Calculated properties

BEEF-vdW gives LiScTiCoCu2Al3 (Pm) an average volume per atom of 14.9 Å^3/atom.
r2SCAN predicts that silver bismuth antimonide (Ag8Bi2Sb) (C2/m) (on the lattice of Ag8Sn2Sb) has a calculated bandgap energy of 0.00 eV.
r2SCAN predicts that Si5Ge4Sn (Imm2) (remark: doubtful: the gap is so narrow that the bands may be inverted) has an electron effective mass of 0.27 mₑ.
PBEsol gives Ba2LaNbO6 (C2/m) (+3% uniaxial strain along [010], other dimensions held) a tension-positive uniaxial stress of 5.486 GPa.
PBEsol predicts that rubidium lanthanum bismuth sulfide (Rb2LaBiS4) (P2/m) (at 1 GPa) has a calculated Eg (direct) of 2.162 eV.
optB88-vdW predicts that molybdenum cobalt germanide (MoCoGe) (Pnma) (at 4 GPa) has a DOS near EF (about ±0.4 eV) of 0.895 states/eV per atom.
PET-OMat-S (machine-learned potential) predicts that Ti2NbRu3 intermetallic (Amm2) (remark: without LO-TO splitting) has a highest phonon wavenumber at q = 0 (without LO–TO splitting) of 331 cm^-1.
r2SCAN predicts that Mn2Fe5Ni intermetallic (P4mm) has a net magnetic moment μ of 2.61 Bohr magnetons per atom.
PBEsol gives zinc-blende MnTe (+1.5% biaxial strain in the (111) plane, other dimensions held) an orbital moment m_orb of the most strongly magnetic element of 0.028 Bohr magnetons, an E_strain of 2.554 meV/atom and a mean in-plane stress σ∥ (positive = tensile) of 1.133 GPa.
PBEsol predicts that potassium gadolinium telluride (KGdTe2) (R-3m) (+1% uniaxial strain along [1-100]) has an average volume per atom of 35.0 Å^3/atom. Experimentally, unstrained KGdTe2 (R-3m) has a volume of 35.66 Å³/atom (diffraction).
HSE06 gives scandium tin fluoride (ScSnF5) (Immm) a calculated Eg (direct) of 5.120 eV.
rVV10 gives 3R-NbS2 a calculated bandgap energy of 0.00 eV. In experiments on NbS2 (phase not stated), the band gap is 0 eV (a metal, no gap).